formula & space group & system & observed & functional & remark & work function [eV] \\
\hline
Rh2B & Pnma & (010) surface, 3.8 Å film & - & DFT-PBEsol & - & 4.9 \\
La$_{5}$RuTe$_{4}$ & - & (001)-cut slab, slab thickness of about 10 Å, surface indexed in the ordered cell & - & DFT-r2SCAN & - & 3.3 \\
Al$_{6}$Co$_{3}$Ni$_{2}$Rh(001) & C2/m & slab thickness = 18.3 Å & - & DFT-HSE06 & doubtful & 4.8 \\
GeHfMo(001) & Pnma & slab thickness = 12.4 Å & - & r2SCAN+D3(BJ) & - & 4.4 \\
4H(a)-Se$_{2}$Ta & - & 2D sheet, 3-layer stack & Se2Ta (P63/mmc): work function = 5.5 eV (film, 4 layers, in-situ ultraviolet photoemission) & GAM & doubtful: the cells may differ in a second way, such as a distortion that only some of them made, so their differences needn't come from the stated change & 5.3 \\
FePTe(001) & P2$_{1}$/c & slab thickness = 5.5 Å & - & DFT-PBEsol & - & 4.5 \\
AlCuHfRh(110) & F$\bar{4}$3m & slab thickness = 6.6 Å & - & DFT-r2SCAN & - & 4.1 \\
Ni2CuAl4 & R-3m & (10-11) surface, 10.4 Å film & - & DFT-r2SCAN & - & 4.4 \\
Mg$_{3}$Ni$_{4}$Sc(110) & P4/mmm & slab thickness = 8.7 Å & - & DFT-HSE06 & - & 3.8 \\
C$_{2}$Hf$_{3}$N$_{3}$Ti$_{2}$(010) & Imm2 & slab thickness = 8.9 Å & - & r2SCAN+SOC & - & 2.8 \\
Hf2MoRu & P4/mmm & (110) surface, 6.8 Å film & - & DFT-r2SCAN & - & 4.4 \\
AuSiY(001) & Pnma & slab thickness = 7.7 Å & - & DFT-PBEsol & - & 3.1 \\